Simulation summary

Experiment gives InAgSe2 (I-42d) a volume of 27.00 Å³/atom (diffraction). According to r²SCAN, InAgSe2 (space group P2/m, No. 10) has a volume per atom of 24.8 Å³/atom.

According to r²SCAN, Fr2BaSrF6 (space group Fm-3m, No. 225) has a volume per atom of 23.9 Å³/atom.

Measurements on CuCNS (Pbca) find a volume of 16.53 Å³/atom (diffraction). According to HSE06, 3R-CuCNS has a volume per atom of 18.1 Å³/atom.

At the PET-OMat-S (machine-learned potential) level, BeZnSnPbSb4 (space group I-4, No. 82) shows a volume per atom of 31.3 Å³/atom.